Simulation summary

1. InSi$_3$C$_3$N [Pm, no. 6]: DFT (PBEsol) lowest Γ-point phonon frequency excluding acoustic modes (imaginary reported as negative) 140.3 cm⁻¹, ε$_∞$ (isotropic average) 7.207, direction-averaged n(0) 2.684
2. ZnSnPAs [R3m, no. 160]: DFT (r2SCAN) crystallographic density D$_x$ 5.024 g cm⁻³, average nearest-neighbor distance 2.463 angstrom, unit-cell parameter a 4.061 angstrom, lattice constant c 20.13 angstrom, mean bond length between the Zn site and its 4 nearest neighbours 2.440 angstrom
3. AuBO$_2$ [C2/c, no. 15]: HSE06+D3 mean bond length between the Au site and its 2 nearest neighbours 2.071 angstrom
4. CuAu-ordered CuAlSe2 [P-4m2], +0.8% uniaxial strain along [110]: DFT (LDA) (remark: without LO-TO splitting) ω$_{max}$(Γ) 379 cm⁻¹
5. GaN [R3m, no. 160], biaxially strained by +1.6% in the (0001) plane: DFT (r2SCAN) out-of-plane strain normal to (0001) -0.699 %
6. ZrPt$_8$ [I4/mmm, no. 139]: DFT (r2SCAN) DOS near E$_F$ (about ±0.2 eV) 0.885 states/eV per atom
7. Pb$_3$SnS$_2$Se$_2$ [Cmmm, no. 65], 2 GPa: r2SCAN+SOC volume 26.4 A^3/atom
8. Mg$_3$ZnO$_4$ [Pm$\bar{3}$m, no. 221], biaxially strained by +2% in the (001) plane: DFT (PBEsol) volume 9.7 A^3/atom
9. CuIn$_2$ [P4/mmm, no. 123]: AM05 formation enthalpy 0.08 eV/atom
10. Ru$_3$ZrSi$_2$ [P$\bar{3}$m1, no. 164]: DFT (r2SCAN) formation enthalpy -0.73 eV/atom
11. Au$_3$Ag$_3$Sn$_2$ [P$\bar{6}$m2, no. 187]: hybrid DFT (HSE06) DOS near E$_F$ (about ±0.2 eV) 0.214 states/eV per atom
12. MgMoO$_4$ [C2/c, no. 15]: MS1 (remark: doubtful) hole effective mass m$_h$* harmonically averaged over directions 1.469 m_e
13. RuPd$_2$NiGe$_2$ [P$\bar{4}$m2, no. 115], +1.5% [001] uniaxial strain: r2SCAN+rVV10 DOS near E$_F$ (about ±0.2 eV) 0.737 states/eV per atom, total energy per atom referenced to zero strain 1.609 meV atom⁻¹, axial stress under uniaxial loading (tensile positive) 2.301 GPa
14. LaRh2SiAs [I4mm]: r2SCAN+SOC DOS near E$_F$ (about ±0.2 eV) 0.535 states/eV per atom
15. Mg$_7$CdO$_8$ [Cmmm, no. 65]: PET-OMAD-S (machine-learned potential) volume 9.9 A^3/atom
16. 6H-SiC [P6$_3$mc, no. 186], biaxially strained by +2.4% in the (0001) plane: MEAM (force field) volume 10.8 A^3/atom; vs lab value: unstrained SiC (6-layer polytype, P63mc): volume = 10.36 Å³/atom (diffraction)
17. Si$_2$GeSn [P3m1, no. 156]: DFT (r2SCAN) unit-cell parameter a 4.055 angstrom, lattice constant c 6.760 angstrom, crystallographic density D$_x$ 4.269 g cm⁻³, average nearest-neighbor distance 2.454 angstrom, distance from germanium to the closest atom in its first coordination shell 2.405 angstrom, maximum distance from Ge to its first-shell neighbors 2.561 angstrom
18. Ni$_2$B [I4/mcm, no. 140]: OFR2 DOS near E$_F$ (about ±0.2 eV) 0.605 states/eV per atom
19. ZrCo$_2$P$_2$ [P$\bar{3}$m1, no. 164]: DFT (PBEsol) DOS near E$_F$ (about ±0.2 eV) 0.831 states/eV per atom, polycrystalline shear modulus in the Voigt-Reuss-Hill approximation 87.61 GPa, E$_{VRH}$ 228.2 GPa, elastic constant C$_{11}$ 298.1 GPa, elastic constant C$_{12}$ 138.6 GPa, elastic constant C$_{13}$ 139.7 GPa
20. V$_6$Mo [R$\bar{3}$, no. 148], biaxially strained by +1.5% in the (0001) plane: MACE-MPA-0 (machine-learned potential) lowest Γ-point phonon frequency excluding acoustic modes (imaginary reported as negative) 156.4 cm⁻¹
21. double perovskite Ba$_2$ErSbO$_6$: LDA+U net magnetic moment μ 0.30 μB per atom
22. Zr$_3$Ti$_3$Ge$_2$Si [P$\bar{6}$2m, no. 189]: r2SCAN+D3(BJ)+SOC DOS near E$_F$ (about ±0.2 eV) 0.553 states/eV per atom
23. CdMg$_2$OTe$_2$ [C222, no. 21]: DFT (r2SCAN) volume 22.9 A^3/atom
24. Rb4HCl3 [Pm-3m]: MVS effective mass of electrons 0.80 m_e